Q: What does PBE+D3(BJ) give for Na4AgCl3Br2 in Immm (remark: doubtful: it includes the strain energy of another functional's geometry)?
A: The formation energy from the elements is -1.59 eV/atom.

Task: estimate the r2SCAN result for Sn3Si5 in R3.
Answer: formation energy from the elements 0.34 eV/atom

Q: What does SevenNet-l3i5 (machine-learned potential) give for a sheet of ZnSiTe3 in R3m (1 layer) (remark: doubtful: it includes the strain energy of another functional's geometry)?
A: The formation energy from the elements is 0.00 eV/atom.

Task: estimate the LDA result for TlAlBr4 in C2/m (remark: doubtful: it includes the strain energy of another functional's geometry).
Answer: formation energy from the elements -1.23 eV/atom

Task: estimate the MACE-MPA-0 (machine-learned potential) result for ZrTa2C3 in Pmmn.
Answer: formation energy from the elements -0.75 eV/atom

Q: What does LDA give for CaPbHfTiO6 in Pm (remark: doubtful: it includes the strain energy of another functional's geometry)?
A: The formation energy from the elements is -3.17 eV/atom.

In the lab, TlSe (I4/mcm) shows a formation enthalpy of -61.3 kJ/mol (298 K).
Q: What does PBE+D3(BJ) give for TlSe in P63/mmc (remark: doubtful: it includes the strain energy of another functional's geometry)?
A: The formation energy from the elements is -0.15 eV/atom.

Task: estimate the r2SCAN result for CdBiS2Br in C2/m.
Answer: formation energy from the elements -0.75 eV/atom

Task: estimate the vdW-DF-cx result for InGa2AlO6 in R3 (remark: doubtful: it includes the strain energy of another functional's geometry).
Answer: formation energy from the elements -2.16 eV/atom

Task: estimate the PBE result for SiGe7 in R3.
Answer: formation energy from the elements 0.15 eV/atom

As measured, GeBi2Te4 (R-3m) has a formation enthalpy of -149.8 kJ/mol (298 K, EMF).
Task: estimate the optB86b-vdW result for GeBi2Te4 in R-3m.
Answer: formation energy from the elements -0.20 eV/atom

Task: estimate the MACE-MPA-0 (machine-learned potential) result for CuBiOTe in P4/nmm.
Answer: formation energy from the elements -0.65 eV/atom

Task: estimate the PBE+D3(BJ) result for a free-standing 2D crystal of Bi2Sb2Se3Te3 in Pm (1-layer-thick film).
Answer: formation energy from the elements -0.16 eV/atom

Task: estimate the r2SCAN+rVV10 result for a free-standing 2D crystal of Sb4SeSTe4 in Pm (1-layer-thick film).
Answer: formation energy from the elements -0.11 eV/atom

Q: What does SevenNet-0 (machine-learned potential) give for In5As4Sb in R3m?
A: The formation energy from the elements is -0.20 eV/atom.

In experiments on FePd3 (Pm-3m), the formation enthalpy is -63.99 kJ/mol, or -0.1658 eV/atom (high-temperature direct synthesis calorimetry).
Q: What does MACE-MPA-0 (machine-learned potential) give for FePd3 in Pmmm?
A: The formation energy from the elements is -0.08 eV/atom.